B2 ScCu (Pm-3m): calculated and measured properties

### Volume
| source | value | notes |
|---|---|---|
| MS2 | 16.88 Å³/atom | calculated |
| HSE06 | 17.42 Å³/atom | calculated |
| RPBE | 17.65 Å³/atom | calculated |
| r2SCAN | 16.95 Å³/atom | calculated |
| LDA | 15.87 Å³/atom | calculated |
| revPBE+D3 | 16.08 Å³/atom | calculated |
| PET-MAD (a learned potential that was trained on r2SCAN), at its own relaxed structure and not DFT's | 17.05 Å³/atom | calculated |
| PBE | 17.31 Å³/atom | calculated |
| SCAN | 16.79 Å³/atom | calculated |
| PBEsol | 16.55 Å³/atom | calculated |
| LAK | 17.68 Å³/atom | calculated |
| PBE0 | 17.37 Å³/atom | calculated |
| PET-OMat (a learned potential that was trained on PBE), at its own relaxed structure and not DFT's | 17.17 Å³/atom | calculated |
| SevenNet-l3i5 (machine-learned potential) | 17.25 Å³/atom | calculated |
| experiment | 17.26 Å³/atom | diffraction |

### Melting point
| source | value | notes |
|---|---|---|
| PBEsol | 1397 K | calculated |
| experiment | 1399 K | B2 |
| experiment | 1125 °C, or 1398 K | B2, congruent |